DFT results

Within the study of doping limits (r²SCAN, against HSE06's band edges), CuAlO2 (I-42d) is found to have an n-type doping limit (E_CBM − EF) of 1.01 eV, a p-type doping limit relative to the valence band maximum of 0.05 eV and a lower of the n-type and p-type doping limits of 0.05 eV. Within r2SCAN, the (110) surface of Pb7In16TiO40 (Fmm2) is found to have a surface energy per unit area of 1.2 J m⁻². AsSe2 (C2) was studied in DD-r²SCANH with spin-orbit coupling, where its Eg^dir − Eg (DD-r2SCANH) equals 0.16 eV. Within r2SCAN, YSc2Te (Cmcm) is found to have an atomic volume of 26 Å^3/atom. CsV3O8 (P21/m) was studied in r2SCAN, where its separation between the STH level and the top of the valence band equals 1.45 eV, its stabilisation energy of the self-trapped hole relative to the delocalised hole equals 0.56 eV and its O-centered hole polaron level depth equals 1.45 eV. Within r²SCAN+rVV10, Ca4SnS5 (I4/mmm) is found to have an equilibrium crystal shape (ECS) elongation of 1, an equilibrium crystal shape (ECS) flatness of 1.27, a surface area fraction of the dominant form on the equilibrium crystal shape of 40 %, a weighted surface energy of the Wulff shape of 0.54 J m⁻², an energy of formation of a 5 nm nanocrystal of -1.959 eV per atom and a Wulff crystal sphericity of 0.83. GdO(NO2) (Aem2) was studied in r²SCAN+rVV10, where its ΔHf equals -2.0 eV per atom. BaSi(PO4)2 (C2/m) was studied in r²SCAN+rVV10, where its theoretical band gap equals 6.2 eV. Sc4GaTe3 (P2/c) was studied in r2SCAN, where its magnetization M equals 0.0 μB/atom. Mg2RhGe (P63/mmc) was studied in r2SCAN, where its atomic volume equals 17 Å^3/atom. The (211) surface of PbLa2Se4 (I-42d) was studied in r²SCAN+rVV10, where its surface energy per unit area equals 0.7 J m⁻². Within r2SCAN, Co3InSn2 (P6/mmm) is found to have a K0 of 110 GPa. Within PBEsol, La3Ni4P4O2(001) surface (I4/mmm) (no spin) (remark: perhaps lowered by a distortion) is found to have a surface energy per unit area of 1.3 J m⁻². ZrNbTc (I4mm) was studied in r2SCAN, where its magnetization M equals 0.0 μB/atom. Within r²SCAN, against HSE06's band edges, Ga on Si's site in 3C-SiC (F-43m) is found to have an acceptor ionisation energy (EA − EV) of 0.26 eV and an ionisation energy of the defect's deepest level with respect to the closer band edge of 0.26 eV. CrSe2 (P-3m1) was studied in optB86b-vdW, where its ΔHf equals -0.5 eV per atom. Within r²SCAN+U, scaled to measurement, rocksalt CaO (Fm-3m) is found to have a r²SCAN+U emission energy Eem of Mn²⁺ of 2.03 eV. Within r2SCAN, the (310) surface of A15 V3Si (Pm-3n) is found to have a surface energy per unit area of 2.6 J m⁻². Within r2SCAN, Ti3NiZn2 (P4/mmm) is found to have a ΔHf of -0.3 eV per atom. NaNbO3 (Pna21) was studied in r2SCAN, where its ΔHf equals -2.7 eV per atom. Measurements on NaNbO3 (rhombic, Pbcm) find a formation enthalpy of -1325 kJ/mol (298 K). cubic BaPbO3 (Pm-3m) was studied in r²SCAN+rVV10, where its ρ_calc equals 8.34 g/cm^3, its energy relative to competing phases equals 19 meV atom⁻¹, its cohesive energy (E_coh) equals 4.75 eV per atom and its DOS(EF) equals 0.09 per eV per atom. In experiments on it, the density is 8.3 g/cm³ (perovskite). Within HSE06, SrCaMg(BO3)2 (Cm) is found to have an atomic volume of 11 Å^3/atom. rankinite (Ca3Si2O7) was studied in r2SCAN, where its atomic volume equals 13 Å^3/atom. In experiments on Ca3Si2O7 (P21/c), the volume is 13.35 Å³/atom (diffraction). The (114) surface of MgTa3Os4 (I4/mmm) was studied in r2SCAN, where its WF equals 4.8 eV.